| crystal | symmetry | case | functional | remark | result | measured |
|---|---|---|---|---|---|---|
| rock salt TiN | - | neutral vacancy on the Ti sublattice, 32-atom cell | r2SCAN | - | density of states within about 0.4 eV of the Fermi level 0.400 states/eV per atom | - |
| barium iron niobium oxide Ba₂FeNbO₆ | P4/mmm, tetragonal | F substitutional on O (next to 2 Fe), 16.7% F | LDA | not the ground state | density of states within about 0.4 eV of the Fermi level 0.308 states/eV per atom; spin polarisation near the Fermi level -57.16 %; net spin moment of the cell 3.822 μB; largest spin moment on one atom 3.189 μB | - |
| Sn₂Si₆C₇Ge | P3m1, trigonal | neutral vacancy on the Si sublattice (site 1 of 6), 48-atom cell, from the pure elements | PBEsol | - | defect formation energy 6.81 eV | - |
| barium zinc arsenide BaZn₂As₂ | Pnma, orthorhombic | (010) face, 8.4 Å film | LDA | - | mean distance to the nearest neighbour 2.572 Å; distance between the film's outermost nuclei 6.620 Å; shortest distance between two atoms 2.380 Å | - |
| (112̄0) CuPt-ordered InAs₀.₅Sb₀.₅ surface | - | 6.7 Å film | SevenNet-0 (machine-learned potential) | - | surface energy 0.34 J/m2 | - |
| BiSb₇Te₃Se₃ | Cm, monoclinic | - | LDA | - | energy of formation -0.12 eV/atom | - |
| LiNbO2 | P63/mmc | (11-20) surface, 7.2 Å film | HSE06@PBE | - | ionization energy 3.07 eV | - |
| SiS₂ | - | Cl substitutional on S in a sheet, 1 in 24 | PBEsol | doubtful | substitution energy 1.16 eV | - |
| (112̄0) In₃NPAs surface | P3m1, trigonal | 6.1 Å film | MACE-MPA-0 (machine-learned potential) | - | surface energy 0.45 J/m2 | - |
| ordered GeS₀.₅Se₀.₅ | P2₁/m, monoclinic | isolated sheet, 1 layer | rev-vdW-DF2 | - | computed band gap 1.30 eV | bulk GeS0.5Se0.5 (alloy, Pnma): band gap 1.28 eV (optical absorption) |
| hafnium zirconium titanium oxide Hf₂ZrTiO₈ | C222, orthorhombic | - | PBEsol+U | - | computed band gap 3.27 eV | - |
| Ga₃PAs₂ | Imm2, orthorhombic | neutral As antisite on the Ga site (next to 2 As and 2 P), 30-atom cell, from the pure elements | PET-OMat-S (machine-learned potential) | - | defect formation energy 2.01 eV | - |
| Hg3SeTe2 | I-4m2 | I substituting for Se, 1 in 5 | PBE+D3(BJ) | doubtful: it includes the strain energy of another functional's geometry | substitution energy -0.26 eV | - |
| ScSbSeTe₂ | - | Hg substitutional on Sb in a sheet, 1 in 7 | PET-OMat-S (machine-learned potential) | - | substitution energy 0.05 eV | - |
| Si₃GeN₄O₂ | P1, triclinic | - | MACE-MPA-0 (machine-learned potential) | - | volume 12.7 Å³/atom | - |
| magnesium lead oxide MgPbO₂ | P4mm, tetragonal | - | rev-vdW-DF2 | - | computed smallest direct gap 1.625 eV | - |
| (112̄0) ordered Sc₀.₅In₀.₅N surface | R3̄m, rhombohedral | 6.5 Å film | PBEsol | - | electron affinity 3.97 eV | - |
| ordered Si₀.₅Ge₀.₅ | R3̄m, rhombohedral | As substitutional on Ge (next to 4 Ge), 1 in 16 | r2SCAN | - | substitution energy 0.55 eV | - |
| Sr2HfTiO6 | I4/m | (100) surface, 5.5 Å film | LDA | - | ionization energy 5.69 eV | - |
| niobium tungsten sulfide NbWS₄ | Cm, monoclinic | isolated sheet, 2 layers | PBE | - | density of states within about 0.2 eV of the Fermi level 0.481 states/eV per atom | - |
| TiRuO4 | P-421m | neutral O vacancy (next to 1 Ru and 2 Ti), 24-atom cell, from the pure elements | r2SCAN | - | defect formation energy 3.16 eV | - |
| yttrium scandium nitride Y₂Sc₅N₇ | C2/m, monoclinic | - | PET-MAD-S 1.6+D3(BJ) (machine-learned potential) | - | shear modulus (Hill average) 151.1 GPa; Young's modulus (Hill average) 353.5 GPa; Poisson's ratio (Hill average) 0.170; longitudinal speed of sound in a polycrystal 8.802 km/s; transverse speed of sound in a polycrystal 5.551 km/s; elastic Debye temperature 791.9 K | - |
| Ga7As3PSb3 | P1 | - | PBEsol | doubtful: it includes the strain energy of another functional's geometry | energy of mixing from Ga7As4Sb3 and Ga7P4Sb3 in the R3 structure 0.151 meV/atom | - |
| (112̄0) ordered Cd₀.₅Hg₀.₅S surface | R3m, rhombohedral | 6.2 Å film | PBEsol | - | electron affinity 4.43 eV | - |
| Fe-Mn compound FeMn | P4/mmm, tetragonal | - | LDA | doubtful | density of states within about 0.2 eV of the Fermi level 1.534 states/eV per atom; mean Fermi velocity 3.237 10⁵ m/s | - |
| Pt-Ni-Pd compound Pt₂Ni₂Pd | Cm, monoclinic | - | PBEsol | - | computed band gap 0.00 eV | - |
| (010) FeAsCl surface | Pmn2₁, orthorhombic | 11.4 Å film | PBEsol | doubtful | electron affinity 4.75 eV | - |
| AlBN₂ | Cm, monoclinic | neutral O in an interstitial position, 32-atom cell | HSE06@PBE | - | computed widest gap near the Fermi level 3.505 eV; computed gap between filled and empty levels 3.505 eV | - |
| Ag3Sb | Pmmn | (100) surface, 9.8 Å film | PBEsol | doubtful: it includes the strain energy of another functional's geometry | surface energy 0.70 J/m2 | - |
| HfZrSi2 | - | (100) film, about 11 Å thick (on the ordered crystal's own axes), with Ta for the outermost Zr | rSCAN | - | work function 4.22 eV | - |
| magnesium cobalt oxide Mg₂CoO₄ | Fd3̄m, cubic | - | PBE | doubtful | computed widest gap near the Fermi level 0.453 eV; computed gap between filled and empty levels 0.453 eV | - |
| manganese platinum sulfide MnPtS₄ | - | isolated sheet | PBE | - | ionization energy 6.17 eV | - |